Computed values

Within HSE, cubic GaB₃N₄ in P4̄3m is found to have a D_calc of 4.631 g/cm^3, a nearest-neighbor distance averaged over all atoms of 1.644 Å, a unit-cell edge length a of 3.842 Å, a mean bond length at the Ga site for 4-fold coordination of 1.812 Å and a mean bond length at the B site for 4-fold coordination of 1.620 Å.
cubic Co₁₆Ru₄Zr₃Hf in P4̄3m was studied in r²SCAN, where its D_calc equals 9.673 g/cm^3, its nearest-neighbor distance averaged over all atoms equals 2.516 Å, its unit-cell edge length a equals 6.760 Å, its mean bond length at the Zr site for 16-fold coordination equals 2.836 Å and its mean bond length at the Hf site for 16-fold coordination equals 2.824 Å.
Within r²SCAN, orthorhombic Rh₅NiMnTa in Pmmm is found to have a D_calc of 12.15 g/cm^3, a nearest-neighbor distance averaged over all atoms of 2.662 Å, a unit-cell edge length a of 3.736 Å, a cell length b of 5.416 Å, a c-axis length of 5.465 Å and a mean bond length at the Rh site for 12-fold coordination of 2.698 Å.
Within HSE, triclinic Ru₄Sb₃AsS₄ in P1 is found to have a D_calc of 7.645 g/cm^3, a nearest-neighbor distance averaged over all atoms of 2.380 Å, a unit-cell edge length a of 6.095 Å, a cell length b of 6.100 Å, a c-axis length of 6.168 Å and a mean bond length at the As site for 4-fold coordination of 2.435 Å.
Within HSE, monoclinic aluminum antimonate in C2/m is found to have a D_calc of 5.021 g/cm^3, a nearest-neighbor distance averaged over all atoms of 1.854 Å, a unit-cell edge length a of 12.16 Å, a cell length b of 3.825 Å, a c-axis length of 6.342 Å and a ∠(a, c) of the conventional cell of 107.4 °.
monoclinic VTiTa₄O₁₂ in Cm was studied in r²SCAN, where its D_calc equals 8.097 g/cm^3, its nearest-neighbor distance averaged over all atoms equals 1.967 Å, its unit-cell edge length a equals 9.095 Å, its cell length b equals 6.748 Å, its c-axis length equals 7.391 Å and its ∠(a, c) of the conventional cell equals 113.5 °.
cubic AuIn in Pm3̄m was studied in r²SCAN, where its D_calc equals 12.50 g/cm^3, its nearest-neighbor distance averaged over all atoms equals 2.997 Å, its mean bond length at the Au site for 8-fold coordination equals 2.997 Å and its mean bond length at the In site for 8-fold coordination equals 2.997 Å.
In experiments on InTaO4 (P2/c), a = 4.829, b = 5.779, c = 5.159 Å (powder XRD, on the paper's own axes). wolframite indium tantalate in P2/c was studied in GGA-PBEsol, where its D_calc equals 8.222 g/cm^3, its nearest-neighbor distance averaged over all atoms equals 1.967 Å, its unit-cell edge length a equals 4.840 Å, its cell length b equals 5.809 Å, its c-axis length equals 5.169 Å and its ∠(a, c) of the conventional cell equals 91.26 °.
Within r²SCAN, monoclinic SnInLa₂Ca₂Ge₄ in P2/m is found to have a D_calc of 5.748 g/cm^3, a nearest-neighbor distance averaged over all atoms of 2.853 Å, a unit-cell edge length a of 7.486 Å, a cell length b of 4.458 Å, a c-axis length of 7.641 Å and a ∠(a, c) of the conventional cell of 92.27 °.
CuRhCo12Pd2 in Imm2 was studied in GGA-PBEsol, where its D_calc equals 9.998 g/cm^3, its nearest-neighbor distance averaged over all atoms equals 2.454 Å, its unit-cell edge length a equals 5.070 Å, its cell length b equals 8.109 Å, its c-axis length equals 8.778 Å and its mean bond length at the Rh site for 12-fold coordination equals 2.541 Å.
Within r²SCAN, orthorhombic CuPd₆Co₄Fe in Pmm2 is found to have a D_calc of 10.29 g/cm^3, a nearest-neighbor distance averaged over all atoms of 2.633 Å, a c-axis length of 10.93 Å and a mean bond length at the Pd site for 12-fold coordination of 2.665 Å.
Within r²SCAN, orthorhombic Ni₄Zr₃Si₄ in Immm is found to have a D_calc of 6.620 g/cm^3, a nearest-neighbor distance averaged over all atoms of 2.460 Å, a unit-cell edge length a of 3.856 Å, a cell length b of 6.366 Å, a c-axis length of 12.69 Å and a mean bond length at the Zr site for 6-fold coordination of 2.772 Å.
Within HSE, orthorhombic MgSrBaS₂Br₂ in Cmcm is found to have a D_calc of 3.974 g/cm^3, a nearest-neighbor distance averaged over all atoms of 2.797 Å, a unit-cell edge length a of 6.969 Å, a cell length b of 16.25 Å, a c-axis length of 6.981 Å and a mean bond length at the Ba site for 14-fold coordination of 3.595 Å.
Measurements on NpLi4O5 (I4/m) find a = 6.7, c = 4.42 Å (298 K, powder neutron diffraction). Within GGA-PBEsol, tetragonal NpLi₄O₅ in I4/m is found to have a D_calc of 5.901 g/cm^3, a nearest-neighbor distance averaged over all atoms of 2.021 Å, a unit-cell edge length a of 6.648 Å, a c-axis length of 4.391 Å and a mean bond length at the Li site for 6-fold coordination of 2.156 Å.
Within r²SCAN, monoclinic Al₄BN₄P in Cm is found to have a D_calc of 3.176 g/cm^3, a nearest-neighbor distance averaged over all atoms of 1.825 Å, a unit-cell edge length a of 16.91 Å, a cell length b of 3.079 Å, a c-axis length of 4.255 Å and a ∠(a, c) of the conventional cell of 103.9 °.
monoclinic Cu₄Si₂Se₅S in Cm was studied in HSE, where its D_calc equals 4.990 g/cm^3, its nearest-neighbor distance averaged over all atoms equals 2.284 Å, its unit-cell edge length a equals 6.706 Å, its cell length b equals 11.59 Å, its c-axis length equals 6.315 Å and its ∠(a, c) of the conventional cell equals 90.58 °.
rhombohedral Bi₃In₄SbO₈ in R3̄m was studied in r²SCAN, where its D_calc equals 8.379 g/cm^3, its nearest-neighbor distance averaged over all atoms equals 2.241 Å, its unit-cell edge length a equals 6.676 Å, its c-axis length equals 20.58 Å, its mean bond length at the Bi site for 2-fold coordination equals 2.370 Å and its mean bond length at the Sb site for 2-fold coordination equals 2.308 Å.
Cu2NbVO6 in R3 was studied in r²SCAN, where its D_calc equals 5.758 g/cm^3, its nearest-neighbor distance averaged over all atoms equals 1.891 Å, its unit-cell edge length a equals 5.089 Å, its c-axis length equals 14.15 Å and its mean bond length at the V site for 3-fold coordination equals 1.804 Å.
Within HSE, monoclinic Hg₂Ag₄SiGeS₈ in Pm is found to have a D_calc of 5.384 g/cm^3, a nearest-neighbor distance averaged over all atoms of 2.314 Å, a unit-cell edge length a of 6.650 Å, a cell length b of 7.766 Å, a c-axis length of 7.105 Å and a ∠(a, c) of the conventional cell of 90.16 °.
triclinic IrLi₂I₃Br₃ in P1 was studied in r²SCAN+D3(BJ), where its D_calc equals 5.454 g/cm^3, its nearest-neighbor distance averaged over all atoms equals 2.577 Å, its unit-cell edge length a equals 6.289 Å, its cell length b equals 6.704 Å, its c-axis length equals 6.842 Å and its mean bond length at the Br site for 3-fold coordination equals 2.608 Å.
Within HSE, tetragonal Zr₂SiGeO₈ in I4̄m2 is found to have a D_calc of 5.034 g/cm^3, a nearest-neighbor distance averaged over all atoms of 1.755 Å, a unit-cell edge length a of 6.662 Å, a c-axis length of 6.111 Å and a mean bond length at the Zr site for 4-fold coordination of 2.132 Å.
monoclinic Sn₄Zn₄Ca₃Ba in C2/m was studied in GGA-PBEsol, where its D_calc equals 5.467 g/cm^3, its nearest-neighbor distance averaged over all atoms equals 2.865 Å, its unit-cell edge length a equals 18.12 Å, its cell length b equals 4.640 Å, its c-axis length equals 7.942 Å and its ∠(a, c) of the conventional cell equals 115.3 °.
Within r²SCAN, Mg8RhAu3 in C2/m is found to have a D_calc of 6.809 g/cm^3, a nearest-neighbor distance averaged over all atoms of 2.747 Å, a unit-cell edge length a of 9.485 Å, a cell length b of 9.482 Å, a c-axis length of 5.370 Å and a ∠(a, c) of the conventional cell of 116.2 °.
Within GGA-PBEsol, monoclinic HgCdZn₃SeTe₄ in Pm is found to have a D_calc of 6.263 g/cm^3, a nearest-neighbor distance averaged over all atoms of 2.619 Å, a unit-cell edge length a of 7.536 Å, a cell length b of 4.348 Å, a c-axis length of 17.96 Å and a ∠(a, c) of the conventional cell of 98.15 °.
Fe12Ga3Ge in Imm2 was studied in GGA-PBEsol, where its D_calc equals 8.434 g/cm^3, its nearest-neighbor distance averaged over all atoms equals 2.484 Å, its unit-cell edge length a equals 5.114 Å, its cell length b equals 8.275 Å, its c-axis length equals 8.858 Å and its mean bond length at the Ge site for 12-fold coordination equals 2.563 Å.
orthorhombic Ag₄Sr₂Te₃S in Amm2 was studied in HSE, where its D_calc equals 6.396 g/cm^3, its nearest-neighbor distance averaged over all atoms equals 2.904 Å, its cell length b equals 5.875 Å, its c-axis length equals 14.73 Å, its mean bond length at the Te site for 4-fold coordination equals 2.903 Å and its mean bond length at the S site for 4-fold coordination equals 2.711 Å.
Within GGA-PBEsol, tetragonal MnUBa₂S₄O₂ in I4/mmm is found to have a D_calc of 5.687 g/cm^3, a nearest-neighbor distance averaged over all atoms of 2.419 Å, a unit-cell edge length a of 7.172 Å, a c-axis length of 8.264 Å, a mean bond length at the O site for 2-fold coordination of 2.066 Å and a mean bond length at the S site for 2-fold coordination of 2.536 Å.
ZrO2I2 in P-1 was studied in HSE06+D3, where its D_calc equals 4.507 g/cm^3, its nearest-neighbor distance averaged over all atoms equals 2.184 Å, its unit-cell edge length a equals 6.667 Å, its cell length b equals 6.781 Å, its c-axis length equals 7.368 Å and its mean nearest-neighbour (NN) separation for oxygen equals 1.459 Å.
Within rev-vdW-DF2, MnFe3Se4F4 in P3m1 is found to have a D_calc of 5.272 g/cm^3, a nearest-neighbor distance averaged over all atoms of 2.210 Å, a unit-cell edge length a of 6.391 Å, a c-axis length of 5.470 Å, a mean bond length at the Mn site for 3-fold coordination of 2.072 Å and a mean bond length at the Fe site for 3-fold coordination of 2.155 Å.
Within r²SCAN, orthorhombic Sn₃AlZn₄SrBa in I2₁2₁2₁ is found to have a D_calc of 6.042 g/cm^3, a nearest-neighbor distance averaged over all atoms of 2.868 Å, a unit-cell edge length a of 6.447 Å, a cell length b of 6.450 Å, a c-axis length of 22.99 Å and a mean bond length at the Ba site for 16-fold coordination of 3.582 Å.
cubic Po₂S₃O in Pn3̄m was studied in r²SCAN, where its D_calc equals 6.686 g/cm^3, its nearest-neighbor distance averaged over all atoms equals 2.775 Å, its unit-cell edge length a equals 6.410 Å, its mean bond length at the O site for 4-fold coordination equals 2.775 Å and its mean bond length at the S site for 4-fold coordination equals 2.775 Å.
triclinic AlLa₄SbSeS in P1̄ was studied in r²SCAN, where its D_calc equals 5.513 g/cm^3, its nearest-neighbor distance averaged over all atoms equals 3.087 Å, its unit-cell edge length a equals 8.701 Å, its cell length b equals 8.851 Å, its c-axis length equals 8.865 Å and its mean bond length at the Se site for 6-fold coordination equals 3.102 Å.